DFT results

Crystal  Symmetry  Case  Method  Remark  Result  experiment
monoclinic Li₄Zn₂SiGeO₈  Pm  -  MACE-MPA-0 (machine-learned potential)  -  shear modulus (Hill average) 45.29 GPa; Young's modulus (Hill average) 115.8 GPa  -
hexagonal close-packed Re  -  -  rev-vdW-DF2  -  density of states within about 0.2 eV of the Fermi level 0.794 states/eV per atom  -
trigonal TaSn₄S₁₀  P-3m1  +1.6% uniaxial strain along [1-100]  rVV10  -  lattice constant a 3.715 Å; lattice constant c 29.19 Å; density 4.693 g/cm³; mean distance to the nearest neighbour 2.594 Å; shortest distance from S to its first shell of neighbours 2.552 Å; longest distance from S to its first shell of neighbours 2.628 Å  -
orthorhombic Fe₂Sn  Cmmm  -  PET-OMat-S (machine-learned potential)  -  volume 15.2 Å³/atom  Fe2Sn (P63/mmc): volume 13.45 Å³/atom (diffraction)
orthorhombic Na₂MnCl₄  Pbam  -1.5% uniaxial strain along [001]  PBE  -  largest spin moment on one atom 4.463 μB; energy relative to the unstrained cell 0.681 meV/atom; uniaxial stress, positive in tension -0.575 GPa  -
orthorhombic AlB₃N₂Sb₂  Pmm2  -  PBEsol  -  density of states within about 0.2 eV of the Fermi level 0.104 states/eV per atom  -
tetragonal ZrSiS  P4/nmm  -  MACE-MPA-0 (machine-learned potential)  -  volume 16.8 Å³/atom  volume 16.95 Å³/atom (diffraction)
cubic TaCoW₂  F-43m  -  PBEsol  not the ground state  density 16.87 g/cm³; mean distance to the nearest neighbour 2.688 Å; lattice constant a 6.207 Å; mean distance from the Co site to its 8 nearest neighbours 2.688 Å  -